Simulation summary

CuBr-V, at 4 GPa / HSE / calculated band gap: 1.86 eV [experimental value: CuBr (F-43m) at ambient pressure: optical gap = 2.97 eV (the lowest exciton, extrapolated to 0 K)]
SrGa₂Zn₂ (Imm2) / GGA-PBE / calculated band gap: 0.00 eV
LaCrO₂S (P4/mmm) / GGA-PBEsol (remark: not the ground state) / calculated band gap: 0.00 eV
PdAu7 (Cmmm), -2% uniaxial strain along [100] / GGA-PBEsol / calculated band gap: 0.00 eV
InGaNAs (R3m), +1.5% [0001]/[1-100] shear strain / GGA-PBE / calculated band gap: 0.00 eV
NiBr₂ (P-3m1) / HSE03 / calculated band gap: 2.95 eV [experimental value: NiBr2 (R-3m): band gap = 3.5 eV (single crystal, 100 K, photoconductivity)]
Ti₆ZnSn (P-6m2) / HSE / calculated band gap: 0.00 eV
ReIrCu₂N₆ (R-3) / r²SCAN / calculated band gap: 0.00 eV